Calculated properties

AgRa2ReO6 in Fm-3m by DFT (r2SCAN) (remark: doubtful) => harmonic mean of the directional hole effective masses 0.681 mₑ
Ti2HfIr2CoAl2 in P-4m2 by PBEsol+DMFT => computed energy gap 0.00 eV
Hf3TaAl2C2 in P-3m1, P-3m1 order with 17% unlike pairs by DFT (LDA) => computed energy gap 0.00 eV
36H-silicon carbide, +2.25% shear deformation between [0001] and [11-20] by DFT (r2SCAN) (remark: doubtful: the result may have an error that comes from the set-up or the analysis) => harmonic mean of the directional hole effective masses 1.105 mₑ [experiment: unstrained SiC (4H, P63mc): hole mass = 1 m_e (density-of-states)]
TaCo6Al5 in Cmmm by vdW-DF2 => D(E) averaged from about 0.4 eV below to about 0.4 eV above EF 0.537 states/eV per atom, DOS spin polarization near EF 27.43 %, largest atomic spin magnetic moment 0.440 μB
CdAg3 in P63/mmc by DFT-PBEsol => computed energy gap 0.00 eV
Ba2MnTeO6 in Fm-3m by MS2 => mean atomic volume 13.8 Å^3/atom [experiment: volume = 13.91 Å³/atom (diffraction)]
Ir2B3 in P63/mmc, with the lattice vectors of Co2B3 by MACE-MPA-0 (machine-learned potential) (remark: doubtful: it relaxed to a cell whose proportions differ from the given one's by over 8%) => compression modulus 777 GPa
BaYAgSe3 in Cmcm by GW (G0W0@r²SCAN) => computed energy gap 2.34 eV
Sr4La4Sb3As in Amm2 by MACE-MPA-0 (machine-learned potential) => mean atomic volume 33.8 Å^3/atom
Pt4CoNi in P4/nmm by EAM (force field) => mean atomic volume 13.5 Å^3/atom
MgZrIrCo in P4/nmm by DFT (r2SCAN) (remark: doubtful) => energy relative to the ordered F-43m structure -13.64 meV per atom